KTlAl2O4 (Pbca), temperature: 300 / Boltzmann equation in PET-MAD, on a structure that the potential relaxed and DFT didn't / share of the lattice thermal conductivity that is tunnelling between modes at 300 K by the Boltzmann equation in a learned potential: 52.60 % / share of the heat-carrying phonons' scattering that is by four-phonon collisions at 300 K by the Boltzmann equation in a learned potential: 11.0 % / free path beyond which half of the heat is carried at 300 K by the Boltzmann equation in a learned potential: 1.4 nm / lattice thermal conductivity along a at 300 K by the Boltzmann equation in a learned potential: 1.38 W/(m K) / lattice thermal conductivity along b at 300 K by the Boltzmann equation in a learned potential: 1.82 W/(m K) / lattice thermal conductivity along c at 300 K by the Boltzmann equation in a learned potential: 1.67 W/(m K)
TiPtSi (F-43m), temperature: 300 / Boltzmann equation in PET-OMat, on a structure that the potential relaxed and DFT didn't / share of the lattice thermal conductivity that is tunnelling between modes at 300 K by the Boltzmann equation in a learned potential: 0.84 % / share of the heat-carrying phonons' scattering that is by four-phonon collisions at 300 K by the Boltzmann equation in a learned potential: 3.6 % / free path beyond which half of the heat is carried at 300 K by the Boltzmann equation in a learned potential: 92.8 nm / lattice thermal conductivity along a at 300 K by the Boltzmann equation in a learned potential: 25.94 W/(m K) / lattice thermal conductivity along b at 300 K by the Boltzmann equation in a learned potential: 25.94 W/(m K) / lattice thermal conductivity along c at 300 K by the Boltzmann equation in a learned potential: 25.94 W/(m K)
Cs2RbInAs2 (Ibam), temperature: 300 / Boltzmann equation in PET-MAD, on a structure that the potential relaxed and DFT didn't / share of the lattice thermal conductivity that is tunnelling between modes at 300 K by the Boltzmann equation in a learned potential: 11.33 % / share of the heat-carrying phonons' scattering that is by four-phonon collisions at 300 K by the Boltzmann equation in a learned potential: 17.2 % / free path beyond which half of the heat is carried at 300 K by the Boltzmann equation in a learned potential: 15.6 nm / lattice thermal conductivity along a at 300 K by the Boltzmann equation in a learned potential: 0.66 W/(m K) / lattice thermal conductivity along b at 300 K by the Boltzmann equation in a learned potential: 0.44 W/(m K) / lattice thermal conductivity along c at 300 K by the Boltzmann equation in a learned potential: 0.87 W/(m K)
AuScO2 (P63/mmc), temperature: 300 / Boltzmann equation in PET-MAD, on a structure that the potential relaxed and DFT didn't / share of the lattice thermal conductivity that is tunnelling between modes at 300 K by the Boltzmann equation in a learned potential: 0.78 % / share of the heat-carrying phonons' scattering that is by four-phonon collisions at 300 K by the Boltzmann equation in a learned potential: 8.8 % / free path beyond which half of the heat is carried at 300 K by the Boltzmann equation in a learned potential: 55.0 nm / lattice thermal conductivity along a at 300 K by the Boltzmann equation in a learned potential: 17.25 W/(m K) / lattice thermal conductivity along b at 300 K by the Boltzmann equation in a learned potential: 17.25 W/(m K) / lattice thermal conductivity along c at 300 K by the Boltzmann equation in a learned potential: 26.96 W/(m K)
BeNb2O4 (P63/mmc), temperature: 300 / Boltzmann equation in PET-MAD, on a structure that the potential relaxed and DFT didn't / share of the lattice thermal conductivity that is tunnelling between modes at 300 K by the Boltzmann equation in a learned potential: 2.78 % / share of the heat-carrying phonons' scattering that is by four-phonon collisions at 300 K by the Boltzmann equation in a learned potential: 4.0 % / free path beyond which half of the heat is carried at 300 K by the Boltzmann equation in a learned potential: 57.0 nm / lattice thermal conductivity along a at 300 K by the Boltzmann equation in a learned potential: 20.19 W/(m K) / lattice thermal conductivity along b at 300 K by the Boltzmann equation in a learned potential: 20.19 W/(m K) / lattice thermal conductivity along c at 300 K by the Boltzmann equation in a learned potential: 13.47 W/(m K)
Y4Rh3PtBiTe3 (R3m), temperature: 300 / Boltzmann equation in PET-MAD, on a structure that the potential relaxed and DFT didn't / share of the lattice thermal conductivity that is tunnelling between modes at 300 K by the Boltzmann equation in a learned potential: 9.61 % / share of the heat-carrying phonons' scattering that is by four-phonon collisions at 300 K by the Boltzmann equation in a learned potential: 7.8 % / free path beyond which half of the heat is carried at 300 K by the Boltzmann equation in a learned potential: 23.9 nm / lattice thermal conductivity along a at 300 K by the Boltzmann equation in a learned potential: 1.59 W/(m K) / lattice thermal conductivity along b at 300 K by the Boltzmann equation in a learned potential: 1.59 W/(m K) / lattice thermal conductivity along c at 300 K by the Boltzmann equation in a learned potential: 1.91 W/(m K)
ZnBe3Se4 (I-42m), temperature: 300 / Boltzmann equation in PET-MAD, on a structure that the potential relaxed and DFT didn't / share of the lattice thermal conductivity that is tunnelling between modes at 300 K by the Boltzmann equation in a learned potential: 0.39 % / share of the heat-carrying phonons' scattering that is by four-phonon collisions at 300 K by the Boltzmann equation in a learned potential: 5.7 % / free path beyond which half of the heat is carried at 300 K by the Boltzmann equation in a learned potential: 161.3 nm / lattice thermal conductivity along a at 300 K by the Boltzmann equation in a learned potential: 28.62 W/(m K) / lattice thermal conductivity along b at 300 K by the Boltzmann equation in a learned potential: 28.62 W/(m K) / lattice thermal conductivity along c at 300 K by the Boltzmann equation in a learned potential: 25.02 W/(m K)
CdIn2PbP4 (I-42m), temperature: 300 / Boltzmann equation in PET-MAD, on a structure that the potential relaxed and DFT didn't / share of the lattice thermal conductivity that is tunnelling between modes at 300 K by the Boltzmann equation in a learned potential: 0.24 % / share of the heat-carrying phonons' scattering that is by four-phonon collisions at 300 K by the Boltzmann equation in a learned potential: 21.3 % / free path beyond which half of the heat is carried at 300 K by the Boltzmann equation in a learned potential: 330.2 nm / lattice thermal conductivity along a at 300 K by the Boltzmann equation in a learned potential: 22.38 W/(m K) / lattice thermal conductivity along b at 300 K by the Boltzmann equation in a learned potential: 22.38 W/(m K) / lattice thermal conductivity along c at 300 K by the Boltzmann equation in a learned potential: 21.67 W/(m K)
Mg2Zr7O16 (P-1), temperature: 300 / Boltzmann equation in PET-MAD, on a structure that the potential relaxed and DFT didn't / share of the lattice thermal conductivity that is tunnelling between modes at 300 K by the Boltzmann equation in a learned potential: 38.03 % / free path beyond which half of the heat is carried at 300 K by the Boltzmann equation in a learned potential: 14.0 nm / lattice thermal conductivity along a at 300 K by the Boltzmann equation in a learned potential: 2.54 W/(m K) / lattice thermal conductivity along b at 300 K by the Boltzmann equation in a learned potential: 2.52 W/(m K) / lattice thermal conductivity along c at 300 K by the Boltzmann equation in a learned potential: 2.48 W/(m K)
Al2GeSe (I-42d), temperature: 300 / Boltzmann equation in PET-MAD, on a structure that the potential relaxed and DFT didn't / share of the lattice thermal conductivity that is tunnelling between modes at 300 K by the Boltzmann equation in a learned potential: 1.00 % / share of the heat-carrying phonons' scattering that is by four-phonon collisions at 300 K by the Boltzmann equation in a learned potential: 12.0 % / free path beyond which half of the heat is carried at 300 K by the Boltzmann equation in a learned potential: 253.4 nm / lattice thermal conductivity along a at 300 K by the Boltzmann equation in a learned potential: 24.29 W/(m K) / lattice thermal conductivity along b at 300 K by the Boltzmann equation in a learned potential: 24.29 W/(m K) / lattice thermal conductivity along c at 300 K by the Boltzmann equation in a learned potential: 24.05 W/(m K)
Li3Nb4Ru3RhSn4 (P-43m), temperature: 300 / Boltzmann equation in PET-MAD, on a structure that the potential relaxed and DFT didn't / share of the lattice thermal conductivity that is tunnelling between modes at 300 K by the Boltzmann equation in a learned potential: 4.16 % / share of the heat-carrying phonons' scattering that is by four-phonon collisions at 300 K by the Boltzmann equation in a learned potential: 3.5 % / free path beyond which half of the heat is carried at 300 K by the Boltzmann equation in a learned potential: 38.0 nm / lattice thermal conductivity along a at 300 K by the Boltzmann equation in a learned potential: 5.76 W/(m K) / lattice thermal conductivity along b at 300 K by the Boltzmann equation in a learned potential: 5.76 W/(m K) / lattice thermal conductivity along c at 300 K by the Boltzmann equation in a learned potential: 5.76 W/(m K)
AlTiBO5 (Pnma), temperature: 300 / Boltzmann equation in PET-MAD, on a structure that the potential relaxed and DFT didn't / share of the lattice thermal conductivity that is tunnelling between modes at 300 K by the Boltzmann equation in a learned potential: 21.00 % / share of the heat-carrying phonons' scattering that is by four-phonon collisions at 300 K by the Boltzmann equation in a learned potential: 9.0 % / free path beyond which half of the heat is carried at 300 K by the Boltzmann equation in a learned potential: 3.8 nm / lattice thermal conductivity along a at 300 K by the Boltzmann equation in a learned potential: 2.32 W/(m K) / lattice thermal conductivity along b at 300 K by the Boltzmann equation in a learned potential: 5.75 W/(m K) / lattice thermal conductivity along c at 300 K by the Boltzmann equation in a learned potential: 1.77 W/(m K)
MgAl2GeAs4 (I-42m), temperature: 300 / Boltzmann equation in PET-MAD, on a structure that the potential relaxed and DFT didn't / share of the lattice thermal conductivity that is tunnelling between modes at 300 K by the Boltzmann equation in a learned potential: 0.29 % / share of the heat-carrying phonons' scattering that is by four-phonon collisions at 300 K by the Boltzmann equation in a learned potential: 9.8 % / free path beyond which half of the heat is carried at 300 K by the Boltzmann equation in a learned potential: 357.7 nm / lattice thermal conductivity along a at 300 K by the Boltzmann equation in a learned potential: 28.97 W/(m K) / lattice thermal conductivity along b at 300 K by the Boltzmann equation in a learned potential: 28.97 W/(m K) / lattice thermal conductivity along c at 300 K by the Boltzmann equation in a learned potential: 27.53 W/(m K)
ZnBe2Te3 (Cmc2_1), temperature: 300 / Boltzmann equation in PET-MAD, on a structure that the potential relaxed and DFT didn't / share of the lattice thermal conductivity that is tunnelling between modes at 300 K by the Boltzmann equation in a learned potential: 0.49 % / share of the heat-carrying phonons' scattering that is by four-phonon collisions at 300 K by the Boltzmann equation in a learned potential: 7.2 % / free path beyond which half of the heat is carried at 300 K by the Boltzmann equation in a learned potential: 226.8 nm / lattice thermal conductivity along a at 300 K by the Boltzmann equation in a learned potential: 15.48 W/(m K) / lattice thermal conductivity along b at 300 K by the Boltzmann equation in a learned potential: 17.55 W/(m K) / lattice thermal conductivity along c at 300 K by the Boltzmann equation in a learned potential: 19.78 W/(m K)
MnGeB2O6 (P-31c), temperature: 300 / Boltzmann equation in PET-OMat, on a structure that the potential relaxed and DFT didn't / share of the lattice thermal conductivity that is tunnelling between modes at 300 K by the Boltzmann equation in a learned potential: 4.89 % / share of the heat-carrying phonons' scattering that is by four-phonon collisions at 300 K by the Boltzmann equation in a learned potential: 5.5 % / free path beyond which half of the heat is carried at 300 K by the Boltzmann equation in a learned potential: 32.6 nm / lattice thermal conductivity along a at 300 K by the Boltzmann equation in a learned potential: 9.30 W/(m K) / lattice thermal conductivity along b at 300 K by the Boltzmann equation in a learned potential: 9.30 W/(m K) / lattice thermal conductivity along c at 300 K by the Boltzmann equation in a learned potential: 6.06 W/(m K)
CsNaCaI4 (Pnma), temperature: 300 / Boltzmann equation in PET-MAD, on a structure that the potential relaxed and DFT didn't / share of the lattice thermal conductivity that is tunnelling between modes at 300 K by the Boltzmann equation in a learned potential: 28.00 % / share of the heat-carrying phonons' scattering that is by four-phonon collisions at 300 K by the Boltzmann equation in a learned potential: 15.0 % / free path beyond which half of the heat is carried at 300 K by the Boltzmann equation in a learned potential: 5.2 nm / lattice thermal conductivity along a at 300 K by the Boltzmann equation in a learned potential: 0.27 W/(m K) / lattice thermal conductivity along b at 300 K by the Boltzmann equation in a learned potential: 0.61 W/(m K) / lattice thermal conductivity along c at 300 K by the Boltzmann equation in a learned potential: 0.22 W/(m K)
NaRhGeO4 (P2_1/m), temperature: 300 / Boltzmann equation in PET-MAD, on a structure that the potential relaxed and DFT didn't / share of the lattice thermal conductivity that is tunnelling between modes at 300 K by the Boltzmann equation in a learned potential: 3.91 % / share of the heat-carrying phonons' scattering that is by four-phonon collisions at 300 K by the Boltzmann equation in a learned potential: 9.2 % / free path beyond which half of the heat is carried at 300 K by the Boltzmann equation in a learned potential: 26.0 nm / lattice thermal conductivity along a at 300 K by the Boltzmann equation in a learned potential: 17.75 W/(m K) / lattice thermal conductivity along b at 300 K by the Boltzmann equation in a learned potential: 12.97 W/(m K) / lattice thermal conductivity along c at 300 K by the Boltzmann equation in a learned potential: 3.58 W/(m K)
AlSnO3 (P-31m), temperature: 300 / Boltzmann equation in PET-MAD, on a structure that the potential relaxed and DFT didn't / share of the lattice thermal conductivity that is tunnelling between modes at 300 K by the Boltzmann equation in a learned potential: 2.86 % / share of the heat-carrying phonons' scattering that is by four-phonon collisions at 300 K by the Boltzmann equation in a learned potential: 3.2 % / free path beyond which half of the heat is carried at 300 K by the Boltzmann equation in a learned potential: 174.4 nm / lattice thermal conductivity along a at 300 K by the Boltzmann equation in a learned potential: 19.37 W/(m K) / lattice thermal conductivity along b at 300 K by the Boltzmann equation in a learned potential: 19.37 W/(m K) / lattice thermal conductivity along c at 300 K by the Boltzmann equation in a learned potential: 13.04 W/(m K)
LiGaO2 (I-42d), temperature: 300 / Boltzmann equation in PET-MAD, on a structure that the potential relaxed and DFT didn't / share of the lattice thermal conductivity that is tunnelling between modes at 300 K by the Boltzmann equation in a learned potential: 1.06 % / share of the heat-carrying phonons' scattering that is by four-phonon collisions at 300 K by the Boltzmann equation in a learned potential: 4.7 % / free path beyond which half of the heat is carried at 300 K by the Boltzmann equation in a learned potential: 69.0 nm / lattice thermal conductivity along a at 300 K by the Boltzmann equation in a learned potential: 18.81 W/(m K) / lattice thermal conductivity along b at 300 K by the Boltzmann equation in a learned potential: 18.81 W/(m K) / lattice thermal conductivity along c at 300 K by the Boltzmann equation in a learned potential: 26.64 W/(m K) [experiment: LiGaO2 (Pna21): thermal conductivity 17 W/(m K) (single crystal, 295 K, 3-omega)]
ZnAl2O4 (zinc aluminate) (Fd-3m), temperature: 300 / Boltzmann equation in PET-MAD, on a structure that the potential relaxed and DFT didn't / share of the lattice thermal conductivity that is tunnelling between modes at 300 K by the Boltzmann equation in a learned potential: 3.44 % / share of the heat-carrying phonons' scattering that is by four-phonon collisions at 300 K by the Boltzmann equation in a learned potential: 2.5 % / free path beyond which half of the heat is carried at 300 K by the Boltzmann equation in a learned potential: 82.9 nm / lattice thermal conductivity along a at 300 K by the Boltzmann equation in a learned potential: 25.80 W/(m K) / lattice thermal conductivity along b at 300 K by the Boltzmann equation in a learned potential: 25.80 W/(m K) / lattice thermal conductivity along c at 300 K by the Boltzmann equation in a learned potential: 25.80 W/(m K) [experiment: thermal conductivity 27.3 W/(m K) (ceramic, 97.0% dense, xenon flash)]
Cs2CaSe2O6 (R-3m), temperature: 300 / Boltzmann equation in PET-MAD, on a structure that the potential relaxed and DFT didn't / share of the lattice thermal conductivity that is tunnelling between modes at 300 K by the Boltzmann equation in a learned potential: 15.00 % / share of the heat-carrying phonons' scattering that is by four-phonon collisions at 300 K by the Boltzmann equation in a learned potential: 20.0 % / free path beyond which half of the heat is carried at 300 K by the Boltzmann equation in a learned potential: 5.5 nm / lattice thermal conductivity along a at 300 K by the Boltzmann equation in a learned potential: 1.55 W/(m K) / lattice thermal conductivity along b at 300 K by the Boltzmann equation in a learned potential: 1.55 W/(m K) / lattice thermal conductivity along c at 300 K by the Boltzmann equation in a learned potential: 0.85 W/(m K)
KTaSe2 (P6_3/mmc), temperature: 300 / Boltzmann equation in PET-MAD, on a structure that the potential relaxed and DFT didn't / share of the lattice thermal conductivity that is tunnelling between modes at 300 K by the Boltzmann equation in a learned potential: 1.20 % / share of the heat-carrying phonons' scattering that is by four-phonon collisions at 300 K by the Boltzmann equation in a learned potential: 5.5 % / free path beyond which half of the heat is carried at 300 K by the Boltzmann equation in a learned potential: 27.9 nm / lattice thermal conductivity along a at 300 K by the Boltzmann equation in a learned potential: 8.45 W/(m K) / lattice thermal conductivity along b at 300 K by the Boltzmann equation in a learned potential: 8.45 W/(m K) / lattice thermal conductivity along c at 300 K by the Boltzmann equation in a learned potential: 2.72 W/(m K)
spinel zinc gallium oxide (Fd-3m), temperature: 300 / Boltzmann equation in PET-MAD, on a structure that the potential relaxed and DFT didn't / share of the lattice thermal conductivity that is tunnelling between modes at 300 K by the Boltzmann equation in a learned potential: 3.49 % / share of the heat-carrying phonons' scattering that is by four-phonon collisions at 300 K by the Boltzmann equation in a learned potential: 3.3 % / free path beyond which half of the heat is carried at 300 K by the Boltzmann equation in a learned potential: 123.2 nm / lattice thermal conductivity along a at 300 K by the Boltzmann equation in a learned potential: 21.08 W/(m K) / lattice thermal conductivity along b at 300 K by the Boltzmann equation in a learned potential: 21.08 W/(m K) / lattice thermal conductivity along c at 300 K by the Boltzmann equation in a learned potential: 21.08 W/(m K) [experiment: thermal conductivity 22.1 W/(m K) (single crystal, 295 K, laser flash diffusivity), thermal conductivity 22.9 W/(m K) (single crystal, 295 K, 2-omega method)]
AgCdZnInS4 (I-4), temperature: 300 / Boltzmann equation in PET-MAD, on a structure that the potential relaxed and DFT didn't / share of the lattice thermal conductivity that is tunnelling between modes at 300 K by the Boltzmann equation in a learned potential: 5.74 % / share of the heat-carrying phonons' scattering that is by four-phonon collisions at 300 K by the Boltzmann equation in a learned potential: 24.1 % / free path beyond which half of the heat is carried at 300 K by the Boltzmann equation in a learned potential: 37.2 nm / lattice thermal conductivity along a at 300 K by the Boltzmann equation in a learned potential: 1.80 W/(m K) / lattice thermal conductivity along b at 300 K by the Boltzmann equation in a learned potential: 1.80 W/(m K) / lattice thermal conductivity along c at 300 K by the Boltzmann equation in a learned potential: 1.45 W/(m K)